Computed values

compound & space group & case & method & theoretical smallest direct gap [eV] & experiment \\
\hline
tellurium dioxide & Fdd2 & at 15 GPa & GGA-PBEsol & 3.350 & TeO2 (alpha-TeO2 (paratellurite), P41212) at ambient pressure: smallest direct gap 3.79 eV (powder, diffuse reflectance spectroscopy) \\